| Formula | Symmetry | System | Method | Remark | Result | experiment |
|---|---|---|---|---|---|---|
| CaNb$_2$Ir$_2$ | I4/mmm, No. 139 | Sc$_{Nb}$, 1-in-10 replacement | r2SCAN+SOC | - | mean density of states in a window of roughly ±0.4 eV centred on E$_F$ 0.468 states/eV per atom | - |
| PtAgBi$_6$ | R-3, No. 148 | neutral Pt$_{Ag}$, cell size N$_{atoms}$ = 32 | HSE06 | doubtful | mean density of states in a window of roughly ±0.4 eV centred on E$_F$ 0.395 states/eV per atom | - |
| YHfPt$_4$Ga$_2$ | P-6m2, No. 187 | (11-20) slab, 4.3 Å slab | HSE06 | - | workfunction 4.22 eV | - |
| LiAg$_2$Cl$_3$ | I4/mmm, No. 139 | - | r2SCAN | - | Voigt–Reuss–Hill shear modulus 6.82 GPa; E$_{VRH}$ 19.47 GPa; polycrystalline Poisson's ratio ν (Hill average) 0.427; polycrystalline longitudinal sound velocity 3.460 km/s; shear sound speed (polycrystalline) 1.234 km/s; elastic Debye temperature θ$_D$ 152.9 K | - |
| TeO$_3$ | P6$_3$22, No. 182 | neutral H$_{i}$, cell size N$_{atoms}$ = 48 | HSE06 | - | calculated widest gap in the density of states around E$_F$ 1.581 eV; calculated HOMO-LUMO gap 0.000 eV | undoped TeO3 (VF3-type rhombohedral (phase I, beta-TeO3), R-3c): band gap = 3.25 eV (powder) |
| HfMoSi | P-62m, No. 189 | (10-10) slab, 6.1 Å slab | r2SCAN+SOC | doubtful: it includes the strain energy of another functional's geometry | γ$_{surf}$ 2.54 J/m² | - |
| HgZn$_3$S$_3$Te | P3m1, No. 156 | P$_{S}$ (next to 3 Hg and 1 Zn), 1-in-12 replacement | r2SCAN | - | substitution energy E$_{sub}$ 1.20 eV | - |
| Sr$_2$Ir$_3$AgSn$_4$ | P-4m2, No. 115 | neutral Ir$_{Sn}$ (site 2 of 3), cell size N$_{atoms}$ = 30 | r2SCAN | - | mean density of states in a window of roughly ±0.4 eV centred on E$_F$ 0.625 states/eV per atom | - |
| PdNi4Cu4 | I4/mmm | - | LDA | - | mean density of states in a window of roughly ±0.2 eV centred on E$_F$ 1.276 states/eV per atom; spin polarisation near the Fermi level -27.48 %; largest local spin magnetic moment μ$_{spin}$ 0.168 Bohr magnetons | - |
| Zr$_5$In$_3$ | Cmmm, No. 65 | - | HSE06 | - | formation energy -0.29 eV/atom | - |
| LaBiO3 | R-3 | (0001) surface, 9.9 Å film | vdW-DF-cx | - | ionization potential (IP) 1.72 eV | - |
| CdZn$_4$Te$_5$ | I-4, No. 82 | - | bond-order (force field) | - | Voigt–Reuss–Hill shear modulus 20.76 GPa; E$_{VRH}$ 54.90 GPa; C11 75.54 GPa; C12 37.53 GPa; C13 41.41 GPa; C33 71.43 GPa | - |
| IrRh2Al8 | P1 | - | PBEsol+DMFT | - | maximum PM-phase persistent d-shell moment 0.037 Bohr magnetons; instantaneous d-shell moment (maximum over sites) 1.106 Bohr magnetons | - |
| Zr$_3$IrRhNiAl$_3$ | P3, No. 143 | neutral Al$_{Zr}$, 27 atoms per supercell, pure elements as reference | LDA | doubtful: it includes the strain energy of another functional's geometry | defect formation energy 1.18 eV | - |
| W$_2$Sn$_2$Te$_5$S$_3$ | P1, No. 1 | - | BEEF-vdW | - | mean density of states in a window of roughly ±0.4 eV centred on E$_F$ 0.500 states/eV per atom | - |
| MnB$_2$ | P6/mmm, No. 191 | neutral V$_{Mn}$, cell size N$_{atoms}$ = 24 | PBEsol | - | average outward movement of the atoms coordinating the defect site -0.037 Å; maximum atomic displacement in the host lattice 0.045 Å | - |
| La$_2$AgAs$_2$S | C2/m, No. 12 | - | SevenNet-0 (machine-learned potential) | - | volume per atom 25.8 A^3/atom | - |
| K$_2$AgBi | Cmcm, No. 63 | - | r2SCAN | - | calculated widest gap in the density of states around E$_F$ 1.127 eV; calculated HOMO-LUMO gap 1.127 eV | - |
| Ba$_8$Pt$_3$Pd$_2$ | C2/m, No. 12 | neutral V$_{Pd}$, cell size N$_{atoms}$ = 26 | PBEsol | - | mean density of states in a window of roughly ±0.4 eV centred on E$_F$ 0.559 states/eV per atom | - |
| Sc$_2$GaAl$_5$N$_8$ | Cm, No. 8 | - | TPSS | - | calculated widest gap in the density of states around E$_F$ 3.402 eV; calculated HOMO-LUMO gap 3.402 eV | - |
| Ba$_7$GaBi$_2$O$_2$ | I4/mmm, No. 139 | (100) slab, 7.9 Å slab | optPBE-vdW | - | workfunction 2.72 eV | - |
| Pb$_3$SnSe$_2$Te$_2$ | R3m, No. 160 | neutral Sn$_{Se}$ (next to 6 Pb), 32 atoms per supercell, pure elements as reference | LDA | doubtful | defect formation energy 2.17 eV | - |
| HfTa$_2$Nb$_3$C$_6$ | P3m1, No. 156 | Ge$_{C}$ (site 5 of 6), 1-in-24 replacement | r2SCAN+rVV10+SOC | - | mean density of states in a window of roughly ±0.4 eV centred on E$_F$ 0.299 states/eV per atom | - |
| NbPt$_2$ | - | (110)-oriented film, thickness ≈ 10 Å | HSE06 | - | calculated VBM–CBM gap 0.00 eV | - |
| LuPt$_2$Si$_2$ | P4/nmm, No. 129 | Y$_{Lu}$, 1-in-8 replacement | r2SCAN+SOC | - | substitution energy E$_{sub}$ -0.44 eV | - |
| Sc$_3$AuO$_6$ | P-1, No. 2 | (100) slab, 12.7 Å slab | N12-SX | - | calculated minimum direct energy gap 3.935 eV | - |
| Ti$_3$Ru$_2$Pt | P4/mmm, No. 123 | (101) slab, 11.7 Å slab | HISS | doubtful: it includes the strain energy of another functional's geometry | γ$_{surf}$ 2.68 J/m² | - |
| La$_4$SbAs$_2$Te | P2/m, No. 10 | neutral V$_{Te}$, cell size N$_{atoms}$ = 32 | r2SCAN | - | average outward movement of the atoms coordinating the defect site -0.006 Å; maximum atomic displacement in the host lattice 0.048 Å | - |
| La2IrNi4Sb3 | P-4m2 | neutral Ni-on-Sb antisite (4-fold site), 30-atom cell, from the pure elements | r2SCAN+rVV10 | doubtful: it includes the strain energy of another functional's geometry | defect formation energy 1.62 eV | - |
| Hf$_3$Zr$_3$TiN$_7$ | I4mm, No. 107 | - | optB88-vdW | doubtful: it includes the strain energy of another functional's geometry | formation energy -2.02 eV/atom | - |
| Ti$_8$Fe$_6$IrRh | I4/mmm, No. 139 | - | PBEsol | - | net magnetization 0.06 μB/atom | - |
| Mn$_2$FePt$_2$Ni$_7$ | Cmmm, No. 65 | neutral V$_{Mn}$, cell size N$_{atoms}$ = 24 | r2SCAN | - | mean density of states in a window of roughly ±0.4 eV centred on E$_F$ 0.685 states/eV per atom; spin polarisation near the Fermi level -43.96 %; total magnetization of the cell 28.32 Bohr magnetons; largest local spin magnetic moment μ$_{spin}$ 3.772 Bohr magnetons | - |